[revTPSS] WPdSi (space group No. 107): average DOS within approximately ±0.2 eV of the Fermi level = 0.918 states/eV per atom, average vF = 3.189 10⁵ m/s
[rSCAN] fct FePt: average DOS within approximately ±0.2 eV of the Fermi level = 0.625 states/eV per atom, average vF = 5.313 10⁵ m/s, spin polarization around the Fermi energy = -56.39 %, maximum atom-resolved spin moment = 3.227 Bohr magnetons [expt.: ordered moment 2.8 μB (for Fe, by neutron diffraction, on a bulk sample)]
[LDA+SOC] TaTiC2 (space group No. 123), under an applied pressure of 10 GPa: average DOS within approximately ±0.2 eV of the Fermi level = 0.295 states/eV per atom, average vF = 6.884 10⁵ m/s
[optB88-vdW] SrPbS3 (space group No. 160): average DOS within approximately ±0.2 eV of the Fermi level = 0.269 states/eV per atom
[DFT-PBE] LaNiLi (space group No. 189), under uniaxial strain of -3.6% in the [0001] direction: average DOS within approximately ±0.2 eV of the Fermi level = 0.640 states/eV per atom, total energy per atom referenced to zero strain = 4.289 meV atom⁻¹, σ (uniaxial, tension positive) = -1.719 GPa
[MS2] ZrAl3-type Pd3Tl (space group No. 139), (110)-plane biaxial strain: +1.5% (remark: doubtful): average DOS within approximately ±0.2 eV of the Fermi level = 0.389 states/eV per atom
[DFT-PBEsol] Pb3Si (space group No. 187): average DOS within approximately ±0.2 eV of the Fermi level = 0.589 states/eV per atom
[DFT-PBE] NbRuB (space group P-62m), +3% uniaxial strain along [11-20], other dimensions held: average DOS within approximately ±0.2 eV of the Fermi level = 0.675 states/eV per atom, σ (uniaxial, tension positive) = 12.57 GPa
[DFT-PBEsol] PtSi (space group Pm-3m): average DOS within approximately ±0.2 eV of the Fermi level = 0.349 states/eV per atom, average vF = 9.268 10⁵ m/s
[DFT-r2SCAN] SbVO4 (space group No. 65): average DOS within approximately ±0.2 eV of the Fermi level = 0.122 states/eV per atom, spin polarization around the Fermi energy = 65.37 %, maximum atom-resolved spin moment = 1.462 Bohr magnetons
[DFT (LDA)] PtCuAl (space group No. 216): average DOS within approximately ±0.2 eV of the Fermi level = 0.388 states/eV per atom, average vF = 9.326 10⁵ m/s
[DFT-r2SCAN] V2H (space group No. 21), (100)-plane biaxial strain: -1.6%: average DOS within approximately ±0.2 eV of the Fermi level = 0.618 states/eV per atom, average vF = 3.458 10⁵ m/s, total energy per atom referenced to zero strain = 5.640 meV atom⁻¹, average in-plane normal stress (+ tensile, − compressive) = -6.106 GPa